* BaRhCoAs2 (space group F222): r2SCAN volume per atom 20 A^3/atom
* tetragonal O3RuSr (space group No. 140), +1% biaxial strain in the (110) plane: HSE06 volume per atom 12 A^3/atom; vs experimental value: unstrained O3RuSr (Pnma): volume = 12.08 Å³/atom (diffraction)
* trigonal Mo2SSe7W2 (space group No. 156): GFN1-xTB (tight binding) (remark: doubtful: it relaxed to a cell whose proportions differ from the given one's by over 8%) volume per atom 19 A^3/atom
* trigonal AlGa2Ni2 (space group No. 164): PBEsol volume per atom 13 A^3/atom
* cubic MoPtZr2 (space group No. 225): PET-OMAD-S (machine-learned potential) volume per atom 18 A^3/atom
* orthorhombic AlBNP (space group No. 25): r2SCAN+D4 volume per atom 11 A^3/atom
* Ag2CdSnS4 (space group I-42m): PBEsol volume per atom 24 A^3/atom
* tetragonal CGeSi2 (space group No. 122): GFN1-xTB (tight binding) volume per atom 16 A^3/atom
* GeCu2O4 (space group C2/c): PBEsol volume per atom 11 A^3/atom
* Pt7Zn (space group Fm-3m): BEEF-vdW volume per atom 16 A^3/atom
* Ba3SSe2 (space group Immm): PBEsol+D3 volume per atom 34 A^3/atom
* triclinic AgAuSr (space group No. 2): HSE06 volume per atom 26 A^3/atom
* body-centered cubic Li: AM05 volume per atom 21 A^3/atom; vs experimental value: volume = 21.05 Å³/atom (20 K, diffraction)
* hexagonal Ge2Ru6Si (space group No. 174): r2SCAN volume per atom 14 A^3/atom
* YCoGa2 (space group Cmcm): PBEsol volume per atom 17 A^3/atom
* rock-salt CaSe (space group Fm-3m): PBEsol volume per atom 25 A^3/atom
* monoclinic S5SeW2Zr (space group No. 8), at 3 GPa: GFN1-xTB (tight binding) (remark: doubtful: it relaxed to a cell whose proportions differ from the given one's by over 8%) volume per atom 18 A^3/atom
* rhombohedral S2Se2TeZn5 (space group No. 160): PET-OMat-S+D3(BJ) (machine-learned potential) volume per atom 22 A^3/atom
* hexagonal AlB2N3 (space group No. 186), at 8 GPa: r2SCAN volume per atom 7 A^3/atom
* orthorhombic HfNb2 (space group No. 65): r2SCAN volume per atom 19 A^3/atom
* monoclinic GaK2O4Sc (space group No. 10): HSE06 volume per atom 13 A^3/atom
* Be3Hg2ZnSe6 (space group P3m1): SevenNet-l3i5+D3(BJ) (machine-learned potential) volume per atom 22 A^3/atom
* orthorhombic AgCsMgSe2 (space group No. 67): optPBE-vdW volume per atom 31 A^3/atom
* TiNbSi4 (space group F222): rev-vdW-DF2 volume per atom 15 A^3/atom